{"formula": "MgSnZnO₃", "sg": "#156", "xc": "LDA", "remark": "doubtful: it includes the strain energy of another functional's geometry", "formation energy [eV/atom]": -1.93}
{"formula": "Gd₄CoPb₈", "sg": "#25", "xc": "PBE+U", "formation energy [eV/atom]": -0.27}
{"formula": "Fe₂Ni", "sg": "#225", "xc": "PBEsol", "largest spin moment on one atom [μB]": 2.727, "Drude plasma energy (mean over directions) [eV]": 5.366, "resistivity times mean free path, ρλ (mean over directions) [10⁻¹⁶ Ω m²]": 7.545}
{"formula": "WMoS₄", "sg": "#187", "case": "-1% [112̄0] uniaxial strain", "xc": "GFN1-xTB (tight binding)", "remark": "doubtful: it relaxed to a cell whose proportions differ from the given one's by over 8%", "lowest optical phonon at the zone centre (negative if imaginary) [cm⁻¹]": 22.04}
{"formula": "B1 indium monoantimonide", "expt.": "InSb (F-43m): density = 5.78 g/cm³ (300 K)", "xc": "PBEsol", "density [g/cm³]": 7.218, "mean distance to the nearest neighbour [Å]": 3.008, "lattice constant a [Å]": 6.016, "mean distance from the In site to its 6 nearest neighbours [Å]": 3.008}
{"formula": "BaSn₃O₄", "sg": "#8", "case": "at the lattice parameters of PbSn₃O₄", "xc": "HSE03", "theoretical smallest direct gap [eV]": 1.286}
{"formula": "beta-NbNO", "xc": "PBE", "mean electron effective mass [m_e]": 0.98}
{"formula": "TaNbP₂", "sg": "#164", "xc": "r²SCAN+rVV10", "density of states within about 0.2 eV of the Fermi level [states/eV per atom]": 0.474}
{"formula": "ReNbS₂Te₂", "case": "freestanding sheet, biaxial in-plane strain ε = +3.6%", "xc": "PBEsol", "mean distance to the nearest neighbour [Å]": 2.521, "height between the outermost atoms [Å]": 3.352, "shortest distance from S to its first shell of neighbours [Å]": 2.418, "longest distance from S to its first shell of neighbours [Å]": 2.488}
{"formula": "GaAl₃N₄", "sg": "#6", "case": "+1% equibiaxial strain in (010)", "xc": "PBEsol", "longest distance from N to its first shell of neighbours [Å]": 1.970, "strain normal to the (010) plane [%]": -0.600}
{"formula": "titanium(IV) bromide", "sg": "#15", "case": "+2.4% equibiaxial strain in (001)", "xc": "PBE+D3(BJ)", "remark": "doubtful", "hole mass (harmonic mean over directions) [m_e]": 0.987}
{"formula": "Ga₇N₂P₃As₂", "sg": "#8", "xc": "GFN1-xTB (tight binding)", "shear modulus (Hill average) [GPa]": 37.31, "Young's modulus (Hill average) [GPa]": 94.83}
{"formula": "Sn4S5Se3", "sg": "R3m", "case": "+0.8% biaxial strain in the (0001) plane", "xc": "MACE-MPA-0 (machine-learned potential)", "energy relative to the unstrained cell [meV/atom]": 0.784, "mean in-plane stress, positive in tension [GPa]": 0.629}
{"formula": "SnSiC₂", "sg": "#156", "xc": "PBE+D3(BJ)", "mean electron effective mass [m_e]": 0.33}
{"formula": "MoCr2BiO8", "sg": "C2/m", "xc": "r²SCAN", "net magnetic moment [μB/atom]": 0.42}
{"formula": "HfCoNiSi₂", "sg": "#119", "xc": "LDA", "net magnetic moment [μB/atom]": 0.00}
{"formula": "tellurium(II) iodide", "sg": "#136", "case": "at the lattice parameters of SeI₂", "xc": "r²SCAN+D3(BJ)", "mean electron effective mass [m_e]": 0.32}
{"formula": "SnO", "sg": "F-43m", "xc": "rVV10", "energy relative to the P4/nmm structure [meV/atom]": 435.8}
{"formula": "Nb2Si4C5", "sg": "R-3m", "xc": "PET-MAD-S 1.6 (machine-learned potential)", "remark": "doubtful: it includes the strain energy of another functional's geometry", "formation energy [eV/atom]": -0.11}
{"formula": "Fe₂Co₂Ni", "sg": "#160", "xc": "MEAM (force field)", "remark": "without LO-TO splitting", "highest zone-center phonon frequency [cm-1]": 284}
{"formula": "silver thioaluminate", "sg": "#156", "case": "ε = +2% along [11̄00], all other strain components zero", "expt.": "unstrained AgAlS2 (chalcopyrite, I-42d): refractive index = 2.3", "xc": "PBEsol", "lowest optical phonon at the zone centre (negative if imaginary) [cm⁻¹]": 40.83, "mean electronic relative permittivity": 8.029, "long-wavelength refractive index (mean over directions)": 2.834}
{"formula": "WMoSi4", "sg": "C2/m", "case": "+1.5% biaxial strain in the (001) plane", "xc": "PBE", "volume [Å³/atom]": 14.0}
{"formula": "Sr2ZrHfO6", "sg": "P4/mmm", "xc": "LDA", "formation energy [eV/atom]": -3.71}
{"formula": "simple cubic elemental bismuth", "expt.": "Bi (R-3m): shear modulus = 12 GPa (cast), Young's modulus = 31.7 GPa (298 K)", "xc": "r²SCAN", "density of states within about 0.2 eV of the Fermi level [states/eV per atom]": 0.533, "mean Fermi velocity [10⁵ m/s]": 17.67, "shear modulus (Hill average) [GPa]": 20.17, "Young's modulus (Hill average) [GPa]": 53.46, "elastic constant C11 [GPa]": 130.4, "elastic constant C12 [GPa]": 11.21}
{"formula": "karrooite (magnesium dititanate)", "xc": "PBE", "remark": "doubtful", "mean electron effective mass [m_e]": 1.85}
{"formula": "Sn4SSeTe2", "sg": "P2/m", "case": "+1.5% biaxial strain in the (001) plane", "xc": "rev-vdW-DF2", "energy relative to the unstrained cell [meV/atom]": 2.403, "mean in-plane stress, positive in tension [GPa]": 0.881}
{"formula": "cassiterite (tin(IV) oxide)", "case": "+3% equibiaxial strain in (001)", "xc": "RPBE", "lowest optical phonon at the zone centre (negative if imaginary) [cm⁻¹]": 130.7}
{"formula": "TiTaO4", "sg": "P-421m", "case": "-1.5% biaxial strain in the (001) plane", "xc": "AM05", "net magnetic moment [μB/atom]": 0.16}
{"formula": "MnNi2Si", "sg": "Fm-3m", "xc": "PBE", "volume [Å³/atom]": 11.6}
{"formula": "inverse perovskite Sc₃InN", "expt.": "volume = 17.60 Å³/atom (diffraction)", "xc": "PBE", "volume [Å³/atom]": 17.8}
{"formula": "Ba2ZrTiO6", "sg": "P4/mmm", "xc": "LDA", "volume [Å³/atom]": 13.4}
{"formula": "SiGe₃S₈", "sg": "#5", "xc": "PBEsol", "volume [Å³/atom]": 22.6}